orthorhombic Cu3Sn (Pmmn) by a learned potential, Reuss's bound at 300 K, on a structure that the potential relaxed and DFT didn't -> Reuss bulk modulus at 300 K by a learned potential 115.4 GPa [measured: bulk modulus 113.8 GPa (ultrasonic pulse-echo)]
MoSiP (C2/m) by PET-OMAD, Reuss's bound at 300 K (on a structure that the potential relaxed and DFT didn't) -> Reuss bulk modulus at 300 K by a learned potential 162 GPa
tetragonal Al4Cu2Mo (I4/mmm) by a learned potential, Reuss's bound at 300 K, on a structure that the potential relaxed and DFT didn't -> Reuss bulk modulus at 300 K by a learned potential 122.2 GPa
MgRhSn (F-43m) by a learned potential, Reuss's bound at 300 K, on a structure that the potential relaxed and DFT didn't -> Reuss bulk modulus at 300 K by a learned potential 97.1 GPa